Calculated properties

When CaZnP₁₄ (space group Pnma, orthorhombic) is calculated with r²SCAN, the V/N is 20.5 Å3/atom.
We ran r2SCAN+U on CsBa₂UO₅ (space group Immm, orthorhombic) and found that its V/N is 20.3 Å3/atom.
When TlPHS₃ (space group C2/m, monoclinic) is calculated with r²SCAN, the V/N is 22.4 Å3/atom.
We ran r²SCAN on TlCu₂TeSe (space group I4mm, tetragonal) and found that its V/N is 23.1 Å3/atom.
We ran r²SCAN on TiRu4Ga3 (space group I4/mmm) and found that its V/N is 13.7 Å3/atom.
When CrCoAs2 (space group Pmn21) is calculated with r²SCAN, the V/N is 15.1 Å3/atom.
When Ti₆Pd₅Ge (space group Cmmm, orthorhombic) is calculated with r²SCAN, the V/N is 15.5 Å3/atom.
When LaMgZn (space group P-62m, hexagonal) is calculated with r²SCAN, the V/N is 25.2 Å3/atom.
When MgVB₄ (space group P6/mmm, hexagonal) is calculated with r²SCAN, the V/N is 8.7 Å3/atom.
When Ni3AgN (space group Pm-3m) is calculated with r²SCAN, the V/N is 10.9 Å3/atom.
When C₈H₇BrN₄ (space group Pca2₁, orthorhombic) is calculated with r2SCAN+rVV10, the V/N is 10.7 Å3/atom.
When Sr₂GeN₂ (space group Cmce, orthorhombic) is calculated with r²SCAN, the V/N is 18.8 Å3/atom. Measurements on Sr2GeN2 (P42/mbc) find a volume of 18.74 Å³/atom (diffraction).
We ran r2SCAN+U on CsInPu₂Cl₈ (space group P2/m, monoclinic) and found that its V/N is 36.1 Å3/atom.
We ran r²SCAN on Rh2SiAs (space group Pmc21) and found that its V/N is 14.7 Å3/atom.
We ran r²SCAN on La₂MnPd₄Ge₃ (space group P-4m2, tetragonal) and found that its V/N is 19.6 Å3/atom.
We ran r2SCAN+rVV10 on Ag₄Te₃ (space group Fd-3m, cubic) and found that its V/N is 28.1 Å3/atom.